Simulation summary

r2SCAN meta-GGA run on norsethite BaMgC2O6 in R-3c, rhombohedral finished: theoretical Eg = 5.1 eV
GGA-PBEsol run on Hf3N2 in R3m, +1.5% biaxial strain in the (0001) plane finished: mean atomic volume = 14 Å3/atom
GFN1-xTB (tight binding) run on trigonal HfSi4C5 in P3m1, trigonal finished: c33 = 345.9 GPa, c44 = 8.37 GPa
DFT-LDA run on Mo2S3Te in Imm2, -1.6% uniaxial strain along [100] (remark: doubtful: the gap is so narrow that the bands may be inverted) finished: conduction-band effective mass = 0.65 m₀
GGA-PBEsol run on MgInS2I in P2/m finished: mean distance d_avg of the 3 nearest atoms from the S site = 2.505 Å
SevenNet-l3i5 (machine-learned potential) run on NaBiF2Br2 in P4mm, -1% biaxial strain in the (001) plane (remark: without LO-TO splitting) finished: ω_max(Γ) = 270 1/cm
PW91 run on HfSi in Cmmm finished: mean atomic volume = 18 Å3/atom [measured: HfSi (Pnma): volume 16.97 Å³/atom (diffraction)]
GFN1-xTB (tight binding) run on TiSSe, nanosheet (remark: without LO-TO splitting) finished: ω_max(Γ) = 310 1/cm
MACE-MPA-0 (machine-learned potential) run on orthorhombic magnesium zinc mercury selenide MgZn2HgSe4 in Pmm2, orthorhombic, +0.5% biaxial strain parallel to (001) (remark: without LO-TO splitting) finished: ω_max(Γ) = 278 1/cm
rigid-ion Morse (force field) run on orthorhombic magnesium zinc oxide MgZn3O4 in Amm2, orthorhombic, uniaxial strain ∥ [001]: +2.25% finished: mean atomic volume = 12 Å3/atom
GGA-PBE run on rhombohedral yttrium cobalt oxide YCoO3 in R3c, rhombohedral finished: mean atomic volume = 10 Å3/atom
HSE06 hybrid DFT run on Sn3Ge5S4Se4, nanosheet, both in-plane lattice constants changed by +1% finished: theoretical minimum direct energy gap = 1.359 eV